Simulation summary

PBE+D3(BJ) gives trigonal RuTa₄S₈ (P3̄m1) (-1.5% isotropic strain within the (0001) plane) a volume of 17 A^3/atom. GLLB-SC gives AgGaSeTe (Cc) (+1.2% biaxial strain in the (001) plane) a hole effective mass (harmonic mean over directions) of 0.163 mₑ. PET-OMat-S (machine-learned potential) predicts that tetragonal GaCoMn₂N (P4/mmm) (remark: without LO-TO splitting) has a top zone-centre optical mode of 609 cm^-1. PBEsol+D3 predicts that orthorhombic ZnSiN₂ (Pna2₁) (+1% isotropic strain within the (001) plane) has a volume of 10 A^3/atom. PBEsol predicts that monoclinic HfZrO₄ (C2/m) has a mean distance between the hafnium site and the 6 closest atoms of 2.082 Å. PET-OMAD-S+D3(BJ) (machine-learned potential) gives trigonal AlGa₂N₃ (P3m1) (P3m1 ordering, 17% unlike pairs) a volume of 11 A^3/atom. rev-vdW-DF2 predicts that monoclinic ReMoSe₄ (Cm) has a formation energy from the elements of -0.4 eV atom⁻¹. PBEsol gives NiCO3 (R-3c) (remark: not the ground state) a max. atomic spin moment ms of 1.590 Bohr magnetons. As measured, it has an ordered moment of 1.9 μB (for Ni, at 4.5 K, by neutron diffraction, on a powder). GW (G0W0@PBE) gives BaTiO3 (Amm2) (+3% uniaxial strain along [010]) a calculated electronic band gap of 4.0 eV. Experimentally, unstrained BaTiO3 (tetragonal, P4mm) has a band gap of 3.26 eV (298 K). LDA gives rhombohedral NbTaK₂O₆ (R3m) (-2.25% isotropic strain within the (0001) plane) (remark: doubtful) an avg. NN distance rNN of 2.068 Å, a shortest K–X distance (X in the first shell) of 2.728 Å, a d_max from K to its first coordination shell of 2.870 Å and an ε⊥ (normal to the (0001) plane) of 1.809 %. PBEsol predicts that trigonal Ga₂InAlO₆ (P3̄m1) has an elastic stiffness constant C13 of 125.4 GPa, an elastic stiffness constant C33 of 309.4 GPa, an elastic stiffness constant C44 of 98.76 GPa, a νH of 0.329, a polycrystalline longitudinal sound velocity of 7.148 km/s and a speed of sound (shear waves, polycrystal) of 3.612 km/s. HSE06@PBE predicts that Ba2ZrPbO6 (P4/mmm) has a calculated minimum direct band gap of 2.252 eV. r2SCAN predicts that LaScB2O6 (R-3) (+1.5% uniaxial strain along [11-20]) has a volume of 12 A^3/atom. r2SCAN gives monoclinic CuNiCo (Cm) (-3% axial strain in the [010] direction) a net spin moment of 0.8 Bohr magnetons per atom. EAM (force field) gives tetrataenite (FeNi) (uniaxially strained by +1.5% along [001], zero transverse strain) a lowest q = 0 optical phonon frequency ν_opt (minus sign if imaginary) of 338.0 cm^-1. PW91 predicts that cubic Ti₂SrBaO₆ (Fm3̄m) has a formation energy from the elements of -3.4 eV atom⁻¹. HSE06 gives half-Heusler NiTiGe (F4̄3m) a calculated electronic band gap of 0.9 eV. PBEsol gives monoclinic Ni₂Pd (C2/c) a volume of 12 A^3/atom. SevenNet-l3i5 (machine-learned potential) gives tetragonal MoW₃O₁₂ (I4mm) (+1.2% isotropic strain within the (001) plane) a volume of 15 A^3/atom. PBEsol predicts that rhombohedral HfMnO₃ (R3c) (remark: not the ground state) has a formation energy from the elements of -2.7 eV atom⁻¹. PBEsol gives monoclinic VNbO₅ (Cm) (+0.8% isotropic strain within the (001) plane) an effective mass of electrons of 1.14 mₑ. PBEsol gives orthorhombic V₃TaO₈ (Amm2) (uniaxially strained by +1% along [010], zero transverse strain) an avg. NN distance rNN of 1.821 Å, a shortest V–X distance (X in the first shell) of 1.680 Å and a d_max from V to its first coordination shell of 2.032 Å. PBEsol predicts that orthorhombic MnY₂BaO₅ (Immm) (-0.8% axial strain in the [100] direction) has an average DOS within approximately ±0.2 eV of the Fermi level of 0.224 states/eV per atom, a spin polarization P close to the Fermi level of -47.80 % and a max. atomic spin moment ms of 3.684 Bohr magnetons. HSE03 gives 2H-SiGe (-1.2% axial strain in the [0001] direction) a calculated minimum direct band gap of 0.729 eV.